PET-OMat-S (machine-learned potential) predicts that HfTi2TaSi4 [Pmmm] (at 16 GPa) has a mean atomic volume of 14.3 Å^3/atom.
rigid-ion Morse (force field) gives trigonal Mg2ZnO3 [P-3m1] (ε_[0001] = -3%, uniaxial) an energy relative to the unstrained structure of 7.180 meV atom⁻¹ and a stress along the uniaxial loading direction (positive for tension) of -8.024 GPa.
PBEsol predicts that a two-dimensional crystal of CrPS4 (chromium thiophosphate) (-1% equibiaxial in-plane strain) has a maximum local spin moment of 2.595 μ_B, an energy relative to the unstrained structure of 1.837 meV atom⁻¹ and an average in-plane stress (tensile positive) of -0.758 N/m.
PBEsol predicts that rhombohedral InAlO3 [R3c] (+1% equibiaxial strain in (11-20)) has an orientationally averaged effective hole mass (harmonic average) of 2.530 m_0, an energy relative to the unstrained structure of 1.824 meV atom⁻¹ and a mean in-plane stress (negative in compression) of 3.135 GPa.
GW (G₀W₀@PBE) gives orthorhombic ordered Ge0.5Si0.5O2 [Cmmm] a calculated minimum vertical band gap of 5.171 eV.
GFN1-xTB (tight binding) predicts that orthorhombic ordered Ga0.8Al0.2P0.8As0.2 [Imm2] (+0.8% equibiaxial strain in (001)) has a mean atomic volume of 22.6 Å^3/atom.
LAK gives tetragonal WCu [P4/mmm] a calculated E_gap of 0.00 eV.
PBE gives MgHg3S3Se [Pm] a distance from mercury to the closest atom in its first coordination shell of 2.582 Å and a maximum first-shell bond length around mercury of 2.677 Å.
RPBE predicts that tetragonal BaNi2As2 [I4/mmm] (pressurized to 20 GPa) has an electronic density of states near the Fermi level (within about 0.2 eV) of 0.527 states/eV per atom.
PBEsol gives wurtzite CdTe [P63mc] (remark: without LO-TO splitting) an ω_max(Γ) of 145 cm⁻¹. Measurements on CdTe (F-43m) find a highest zone-centre phonon of 141 cm⁻¹ (Raman scattering).
PBE+D2 predicts that trigonal ordered AlTe0.25Se0.5S0.25 [P3m1] (+0.75% equibiaxial strain in (0001)) has a mean atomic volume of 25.4 Å^3/atom.
PBEsol predicts that In3GaAs4 [P-43m] (remark: doubtful: it includes the strain energy of another functional's geometry) has an E_form of -0.20 eV per atom.
PBE+U predicts that rhombohedral Cs2LiV3F12 [R-3m] has a mean atomic volume of 16.5 Å^3/atom.
LDA gives cubic ordered BeSe0.75S0.25 [P-43m] (-1% equibiaxial strain in (111)) an energy relative to the unstrained structure of 2.201 meV atom⁻¹ and a mean in-plane stress (negative in compression) of -2.293 GPa.
PBE gives hexagonal ZrC (zirconium carbide) [P63/mmc] (pressurized to 15 GPa) a DOS at EF of 0.136 states/eV per atom.
PBEsol gives cubic CSiO4 [F-43m] a calculated E_gap of 5.91 eV.